rev-vdW-DF2 gives a freestanding sheet of rhombohedral BiSbSe3 (space group R3m) (1L) a formation energy from the elements of -0.27 eV/atom.
DFT (PBEsol) gives trigonal ScAlN2 (space group P3m1) a lattice parameter a of 3.327 Å and a lattice constant c of 5.117 Å.
r2SCAN meta-GGA predicts that a Sc_Ti center (14-fold site) in trigonal Ti3Ta3Ru4Cu2 (space group P-3m1) (x_Sc = 8.33%) has an electronic density of states near the Fermi level (within about 0.4 eV) of 0.501 states/eV per atom.
WC predicts that the (11-20) rhombohedral HgSnCO surface (space group R3m) (10.9 Å thick film) has an EA of 4.60 eV.
DFT (PBEsol) predicts that a Ge_In center in rhombohedral ScInN2 (space group R-3m) (-2% (0001) biaxial strain ({111} of the parent cubic lattice), 1 out of 7 replaced) has a calculated width of the largest electronic gap close to EF of 1.111 eV and a calculated occupied-unoccupied gap of 0.000 eV.
PET-OMat-S (machine-learned potential) gives a Cu_i^× center in cubic tin monotelluride (in the tellurium-rich limit, using a cell of 32 atoms) a ΔEf of 0.86 eV.
PBE+U predicts that the (001) surface of tetragonal scheelite BiVO4 (space group I41/a) (5.8 Å film) has a valence band maximum below the vacuum level of 7.06 eV.
DFT-LDA predicts that the (11-20) CuPt-ordered Ga2AsSb surface (8.5 Å thick film) has a valence band maximum below the vacuum level of 4.84 eV.
DFT (PBEsol) predicts that the (001) surface of In (space group I4/mmm) (11.4 Å film) (remark: doubtful: it includes the strain energy of another functional's geometry) has a surface energy of 0.59 J m-2. When In (I4/mmm) is measured, the mean surface energy is 0.6 J/m².
DFT (PBEsol) gives rhombohedral yttrium(III) oxide (space group R-3c) a lattice parameter a of 5.753 Å, a lattice constant c of 14.94 Å, a mass density of 5.254 g cm⁻³, an average nearest-neighbor distance of 2.223 Å and an Y–neighbour distance averaged over the 6 closest atoms of 2.279 Å. Experiment gives Y2O3 (cubic, Ia-3) a density of 5.03 g/cm³ (theoretical density).
vdW-DF-C09 gives the (010) surface of GeSi2C2Sn (space group Cm) (3.4 Å film) a valence band maximum below the vacuum level of 5.00 eV.
HSE06@PBE predicts that the (11-20) surface of KInS2 (space group R-3m) (5.8 Å film) has a calculated E_gap of 2.69 eV.
DFT (PBEsol) predicts that rhombohedral NaCrSe2 (space group R-3m) has a lattice parameter a of 3.718 Å and a lattice constant c of 20.24 Å. Experiment gives it a = 3.732 Å.
DFT (PBEsol) predicts that a V_Ni^× center (next to 4 Fe, 4 Ni and 4 Pd) in tetragonal MnFePd3Ni3 (space group P-4m2) (32-atom host supercell) (remark: doubtful) has a total spin magnetic moment of the cell of 37.52 μ_B.
DFT (PBE) gives a Ga_i^× center in tetragonal GaAlP2 (space group P-4m2) (32-atom simulation cell, with respect to the elemental phases) a ΔEf of 3.79 eV.
DFT (PBEsol) predicts that the (100) orthorhombic GaAlN2 surface (space group Pmn21) (6.3 Å thick film) has a surface energy of 2.12 J m-2.
r2SCAN meta-GGA predicts that a Zn_Mg^× center in cubic Laves phase MgZn2 (24-atom host supercell) has an average displacement of first-nearest-neighbor atoms away from the defect site of -0.011 Å and a largest atomic shift in the host crystal of 0.060 Å.
Buckingham (force field) predicts that the (001) face of rutile (titanium(IV) oxide) (7.4 Å thick film) has a surface energy of 2.44 J m-2. In the lab, TiO2 (rutile, P42/mnm) shows a mean surface energy of 2.2 J/m² (surface enthalpy).
DFT (PBEsol) predicts that the (110) surface of MgAg2La (space group Fm-3m) (10.1 Å film) has a work function Φ of 2.77 eV.
DFT (PBEsol) predicts that monoclinic magnesium metagermanate (space group Cm) has a V/N of 10.9 Å³/atom. As measured, MgGeO3 (C2/c) has a volume of 10.88 Å³/atom (293 K, diffraction).
BLYP gives tetragonal Fe2CoNi (space group P4/mmm) an electronic density of states near the Fermi level (within about 0.2 eV) of 1.171 states/eV per atom, an average vF of 2.448 10⁵ m/s, a DOS spin polarization near EF of -76.72 % and a largest on-site spin moment of 2.654 μ_B.
DFT (PBE) gives the (100) tetragonal scandium(III) phosphate surface (space group I-4) (5.7 Å thick film) a calculated E_gap of 4.75 eV. As measured, bulk ScPO4 (I41/amd) has an optical gap of 7.5 eV (powder, exciton peak in VUV luminescence excitation spectrum).
PBE+D3(BJ) gives a freestanding sheet of monoclinic WMo2S6 (space group Cm) (number of layers: 2) a cleavage energy of 0.56 J m-2.
r2SCAN meta-GGA predicts that a Sn_Si center (8-fold site) in orthorhombic CsEuSi4 (space group Pmmm) (1 of 16 replaced) has an electronic density of states near the Fermi level (within about 0.4 eV) of 1.019 states/eV per atom, a DOS spin polarization near EF of 69.26 %, a total spin magnetic moment of the cell of 27.7 μ_B and a largest on-site spin moment of 6.706 μ_B.